Compound & Space group & System & Method & Remark & Computed VBM–CBM gap [eV] & experiment \\
\hline
Y$_6$MoO$_{12}$ & R$\bar{3}$ & - & r²SCAN+D3(BJ) & - & 2.6 & - \\
InAl$_2$N$_3$ & I$\bar{4}$m2 & +1% biaxial strain in the (001) plane, other dimensions held & HSE06 & - & 2.8 & - \\
TiVB$_4$ & P6/mmm & 1 + 1 superlattice & OFR2 & - & 0.0 & - \\
hafnium ditelluride & I4/mmm & - & HSE06 & - & 0.0 & - \\
Zn$_2$Ga$_3$AlO$_8$ & R$\bar{3}$m & +3% biaxial strain in the (0001) plane, other dimensions held & HSE06 & - & 4.2 & - \\
iron & Fm$\bar{3}$m & at 7.5 GPa & r²SCAN & doubtful & 0.0 & Fe (Im-3m) at ambient pressure: band gap 0 eV (a metal, no gap) \\
Sr2LaNbO6 & R-3 & - & B3LYP+SOC & - & 5.1 & - \\
K$_2$TlInI$_4$ & P2/m & - & r²SCAN50 & - & 5.5 & - \\
alpha-NaFeO2-type SrHfN2 & R-3m & +2% biaxial strain in the (0001) plane & r²SCAN & doubtful: two programs disagree under PBEsol & 0.8 & - \\
LiCu2SbS4 & I-42m & - & HSE06 & - & 1.3 & - \\
ZnN6 & P21/c & +1% biaxial strain in the (100) plane & HSE06+D3(BJ) & - & 4.9 & - \\
Zr$_3$S$_3$Se$_2$Te & P3m1 & - & r²SCAN+D3(BJ) & - & 0.0 & - \\
Ta$_4$ZnC$_2$S & P$\bar{6}$m2 & - & r²SCAN & - & 0.0 & - \\
Ag$_2$InGaSeTe$_3$ & P1 & at 6 GPa & TASK & - & 1.7 & - \\
SiSn & P3m1 & +1.2% biaxial strain in the (10-10) plane & vdW-DF-cx & - & 0.0 & - \\
gold(III) bromide & P$\bar{1}$ & at 1.5 GPa & vdW-DF3-opt1 & - & 0.5 & - \\
TiV2CN2 & P3m1 & - & r²SCAN+rVV10 & - & 0.0 & - \\
Gd$_3$TiO & P$\bar{4}$m2 & on the lattice of Gd3ZrO & r²SCAN & - & 0.0 & - \\
NaScS$_2$ & R$\bar{3}$m & on the lattice of NaAlS2 & PBEsol & - & 1.1 & - \\
cadmium selenide & R3m & - & AM05 & - & 0.6 & CdSe (hexagonal, point group 6mm): band gap 1.67 eV (single crystal, 298 K, direct) \\
YLuO2H2 & P-4m2 & on the lattice of LaYO2H2 & LDA & - & 3.1 & - \\
Ba$_2$SnBiO$_6$ & Fm$\bar{3}$m & - & HSE06 & - & 0.0 & - \\
PbHgSeTe & Cm & - & LDA & doubtful: the gap is so narrow that the bands may be crossed or inverted & 0.1 & - \\
CsSrIrH$_6$ & F$\bar{4}$3m & - & HSE06 & - & 4.2 & - \\